Computed values

Q: What does HSE06@PBE give for monoclinic Al2Ga4P2As3Sb (space group Cm, monoclinic)?
A: The calculated band gap is 1.14 eV.

Task: estimate the MS2 result for monoclinic WSSe (space group Cm, monoclinic).
Answer: calculated band gap 0.91 eV
In experiments on WSSe (P3m1), the optical gap is 1.89 eV (film, 1 layer, 4 K, reflectance contrast and photoluminescence).